Simulation summary

formula, symmetry, case, method, remark, theoretical VBM–CBM gap [eV], observed
monoclinic Cd2ZnS3, Cm, -, HSE, -, 2.20, -
orthorhombic SrHOI, Pnma, -, mBEEF, -, 4.98, -
hexagonal Au2Ag7(10-10) surface, P-62m, 20.6 Å thick film, HSE, -, 0.00, -
monoclinic Pd6Au2Ag, C2/m, -, GGA-PBEsol, -, 0.00, -
orthorhombic Rh5Ge3(100) surface, Pbam, 10.8 Å thick film, HSE, -, 0.00, "bulk Rh5Ge3 (Pbam): band gap = 0 eV (a metal, no gap)"
TiIrCoSi, F-43m, "(110) surface, 10.4 Å film", r²SCAN, not the ground state, 0.00, -
tetragonal La5PtZn4(110) surface, P4/mmm, 10.5 Å thick film, optB88-vdW, -, 0.00, -
monoclinic Mg2TaN3(010) surface, C2/m, 9.2 Å thick film, HISS+SOC, -, 1.96, -
Hf3AuCu2Zn3, P-62m, "(10-10) surface, 6.0 Å film", LDA, -, 0.00, -
monoclinic YScO4(010) surface, Cm, 3.5 Å thick film, HISS, -, 4.98, -
monoclinic LaY4As5(100) surface, C2/m, 11.9 Å thick film, HSE, -, 0.41, -
Pt4Si, P4/nmm, -, HSEsol, -, 0.00, -
monoclinic Zr2Nb2C3(001) surface, C2/m, 16.0 Å thick film, GGA-PBEsol, -, 0.00, -
orthorhombic ordered Mg0.25Zn0.75O, Cmcm, -, HSE, -, 3.20, "Mg0.25Zn0.75O (alloy, P63mc): band gap = 3.83 eV (film, optical absorption)"
orthorhombic AuAg5Zn6, Cmmm, -, r²SCAN, -, 0.00, -
monoclinic ordered Sc0.75Ga0.25N, C2/m, -, HSE, -, 1.64, -